Calculated properties

When Pb1 Se3 Sr1 Te1 Zn2 [Pm] is calculated with PBEsol, the compression modulus is 43 GPa.
When N6 Ti5 Zr1 [P-3m1] is calculated with HSE06, the N(E) within ~0.4 eV of E_F is 0.331 states/eV per atom.
We ran PET-OMat-S (machine-learned potential) on Zn3SnS4 [I-42m] and found that its V/N is 23.2 Å3/atom.
When Zn2SeTe [P3m1] is calculated with PBEsol, the lowest ω_opt(Γ) (< 0 if imaginary) is 43.07 cm-1.
When C1 Hf3 N2 [P-3m1] is calculated with PBEsol, the aggregate shear-wave velocity V_S is 3.682 km s⁻¹ and the elastic-constant Debye temperature T_D is 534.3 K.
We ran SevenNet-0 (machine-learned potential) on C2 In1 S1 Zr4 [P-6m2] and found that its lowest ω_opt(Γ) (< 0 if imaginary) is 55.35 cm-1.
We ran BLYP+SOC on Cu1 Ni2 Pd1 [P2/m] and found that its N(E) within ~0.4 eV of E_F is 1.317 states/eV per atom, its largest local magnetic moment (spin contribution) is 0.572 μB and its largest magnitude of the atomic orbital moment μ_L is 0.059 μB.
When BaSiF6 [R-3m] (+3% uniaxial strain along [0001]) is calculated with r2SCAN+SOC, the V/N is 13.3 Å3/atom. In the lab, unstrained BaSiF6 (R-3m) shows a volume of 13.08 Å³/atom (diffraction).